Computed values

According to hybrid DFT (HSE06), NaPoSeS (F222) has a theoretical bandgap energy of 0.0 eV. According to optB86b-vdW, Pb substituting for Ru in WC-type ruthenium monoboride (site fraction 1/18) has a D(E) averaged from about 0.4 eV below to about 0.4 eV above E_F of 0.339 states/eV per atom. At the MACE-MPA-0 (machine-learned potential) level, CsRbCd2SbAs (Imm2) shows a ΔH_f of -0.4 eV per atom. At the DFT (r2SCAN) level, Rh substituting for Zn in wurtzite ZnO (P63mc) (1 in 18) shows a lattice parameter a of 3.254 angstrom, a cell length c of 5.251 angstrom, an average of the 4 shortest interatomic distances from the doping site of 2.136 angstrom and a per-atom volume change ΔV/V_0 of 1.321 %. According to N12, Pd7Pb8 (P2/m) (remark: doubtful: it includes the strain energy of another functional's geometry) has a ΔH_f of -0.2 eV per atom. In the lab, Cd4NaAs3 (R-3m) shows a = 4.455, c = 33.681 Å (200 K, diffraction). According to DFT (r2SCAN), Cd4NaAs3 (R-3m) has a lattice parameter a of 4.474 angstrom, a cell length c of 34.00 angstrom, a crystal density of 5.894 g cm⁻³, a mean nearest-neighbour distance of 2.742 angstrom and a minimum nearest-neighbour distance of 2.648 angstrom. According to hybrid DFT (HSE06), Te substituting for Sb in Ga2AlPSb2 (Cm) (1 in 10) has a theoretical largest energy gap near the Fermi level of 1.262 eV and a theoretical energy gap between occupied and unoccupied states of 0.000 eV. At the DFT (LDA) level, cubic perovskite SrFeO3 (Pm-3m) (remark: doubtful) shows a D(E) averaged from about 0.4 eV below to about 0.4 eV above E_F of 0.309 states/eV per atom and a spin polarization near the Fermi level of -36.56 %. At the DFT (r2SCAN) level, ordered SrMg2Sn0.5Ge1.5 (P-4m2) shows a D(E) averaged from about 0.4 eV below to about 0.4 eV above E_F of 0.204 states/eV per atom. According to MACE-MPA-0 (machine-learned potential), the (0001) facet of NiSe (nickel(II) selenide) (P63/m) (5.6 Å thin film) has a surface formation energy of 0.3 J/m2. At the hybrid DFT (HSE06) level, a neutral Sc vacancy in Ga3NiSc3Si2 (P31m) (27-atom supercell) shows a D(E) averaged from about 0.4 eV below to about 0.4 eV above E_F of 0.306 states/eV per atom. At the DFT (r2SCAN) level, the (101) surface of WMo9 (P4/mmm) (9.2 Å film) shows a theoretical bandgap energy of 0.0 eV. According to r2SCAN+SOC, the (311) facet of SnCu3 (Pm-3m) (10.3 Å thin film) (remark: doubtful: it includes the strain energy of another functional's geometry) has a surface formation energy of 1.1 J/m2. According to DFT (r2SCAN), SrZrSe3 (strontium zirconium selenide) (Pnma) has a ΔH_f of -1.9 eV per atom. At the DFT (LDA) level, Ni2LaSi2 (P4/nmm) shows a D(E) averaged from about 0.4 eV below to about 0.4 eV above E_F of 0.639 states/eV per atom. According to DFT (LDA), Ca substituting for Ba in GaZnBa (P63/mmc) (site fraction 1/8) has a D(E) averaged from about 0.4 eV below to about 0.4 eV above E_F of 0.833 states/eV per atom. At the mTASK level, rock-salt CdS (Fm-3m) shows a median of the optical transition energies of 6.140 eV. According to MS0, an ultrathin sheet of Mn2PbI6 (C2/m) (layer count 2) has an electron affinity χ of 3.6 eV. According to r2SCAN+rVV10, a neutral W vacancy (site 2 of 4) in ordered W0.8Mo0.2S1.4Se0.6 (Cm) (30-atom supercell) has an average outward displacement of the defect's nearest neighbors of 0.028 angstrom and a largest atomic shift in the host crystal of 0.262 angstrom. Experimentally, Ga2Se3 (phase not stated) has a band gap of 1.9 eV. According to HSE06+D3(BJ), Ga2Se3 (digallium triselenide) (C2/m) has a theoretical largest energy gap near the Fermi level of 1.989 eV and a theoretical energy gap between occupied and unoccupied states of 1.989 eV. At the hybrid DFT (HSE06) level, a neutral Ni vacancy (site 3 of 3) in PtNi3O6 (R3) (40-atom cell) shows a theoretical largest energy gap near the Fermi level of 0.674 eV, a theoretical energy gap between occupied and unoccupied states of 0.418 eV, a M_tot per cell of 0.000 μ_B and a highest spin magnetic moment among all atomic sites of 1.687 μ_B. At the DFT (LDA) level, Zn substituting for Al (next to 3 As and 1 P) in Al2BPAs2 (P3m1) (site fraction 1/8) shows a theoretical largest energy gap near the Fermi level of 0.301 eV and a theoretical energy gap between occupied and unoccupied states of 0.000 eV. According to PBEsol+DMFT, GaMnMg2N4 (Pmn21) has a max. long-lived d moment (PM state) of 1.918 μ_B and a maximum short-time (τ = 0) d-shell moment of 2.420 μ_B. According to MS0, the (010) facet of PtZr2Ge (P21/m) (5.9 Å thin film) (remark: doubtful: it includes the strain energy of another functional's geometry) has a surface formation energy of 2.0 J/m2.